Computed values

* orthorhombic ordered Hf0.5Ti0.5N (space group No. 59): HSE06 hybrid DFT calculated band gap 0.00 eV
* triclinic MgBiSbF12 (space group No. 1): rVV10 mean electron mass 1.31 m_e
* monoclinic YAlO3 (space group No. 11): r2SCAN meta-GGA density 4.069 g/cm³, mean distance to the nearest neighbour 1.889 Å, lattice constant a 5.383 Å, lattice constant b 3.509 Å, lattice constant c 7.506 Å, β of the conventional cell 109.4 °; vs lab value: YAlO3 (orthorhombic, Pnma): density = 5.35 g/cm³ (single crystal, undoped)
* tetragonal HfMn3P2 (space group No. 107): HSE06 hybrid DFT (remark: doubtful) energy of formation -0.58 eV/atom
* monoclinic Ba2SrMgZn2Se6 (space group No. 12): HSE06 hybrid DFT calculated smallest direct gap 3.103 eV, hole mass (harmonic mean over directions) 0.581 m_e
* triclinic ordered Cs0.75K0.25AgO (space group No. 1): evGW@r²SCAN calculated band gap 3.30 eV
* triclinic ordered W0.5Mo0.5SeS (space group No. 1): HSE06+D3(BJ) energy of formation -0.88 eV/atom
* RuCo2Ag (space group P3m1), at 6 GPa: DFT-LDA density of states within about 0.2 eV of the Fermi level 0.961 states/eV per atom, mean Fermi velocity 3.125 10⁵ m/s, spin polarisation near the Fermi level -2.24 %, largest spin moment on one atom 1.603 μB
* orthorhombic Hf6Nb2MoIn3 (space group No. 65): r2SCAN meta-GGA density of states within about 0.4 eV of the Fermi level 0.747 states/eV per atom, shear modulus (Hill average) 57.73 GPa, Young's modulus (Hill average) 149.4 GPa, Poisson's ratio (Hill average) 0.294, longitudinal speed of sound in a polycrystal 4.163 km/s, transverse speed of sound in a polycrystal 2.249 km/s
* ScGeS (space group P4/nmm): PET-MAD-S 1.6 (machine-learned potential) bulk modulus 99 GPa
* TaCo2 (space group P-1): SevenNet-0 (machine-learned potential) volume 12.7 Å³/atom; vs lab value: TaCo2 (Fd-3m): volume = 12.59 Å³/atom (diffraction)
* rhombohedral SrHfO3 (space group No. 148), biaxial ε_∥ = -1%, (0001) plane: HSE06+BSE refractive index at 589 nm with excitons 2.003
* Zn3CoN (space group P4/mmm), +2% uniaxial strain along [001], other dimensions held: DFT (PBEsol) density of states within about 0.2 eV of the Fermi level 0.384 states/eV per atom, spin polarisation near the Fermi level -5.48 %, largest spin moment on one atom 0.607 μB, energy relative to the unstrained cell 4.886 meV/atom, uniaxial stress, positive in tension 6.125 GPa
* rhombohedral ordered In0.75Al0.25Sb0.5As0.5 (space group No. 160): DFT (PBEsol) volume 29.9 Å³/atom
* hexagonal BaAl2O4 (space group No. 182), uniaxial strain ε = +1.5% along [0001]: HSE06 hybrid DFT calculated band gap 5.63 eV; vs lab value: BaAl2O4 (P63): optical gap = 6.5 eV (roughly, at 10 K, by ultraviolet excitation spectroscopy, on a powder)
* rhombohedral Ba3V2O8 (space group No. 166): HSE06 hybrid DFT volume 15.9 Å³/atom; vs lab value: volume = 15.79 Å³/atom (diffraction)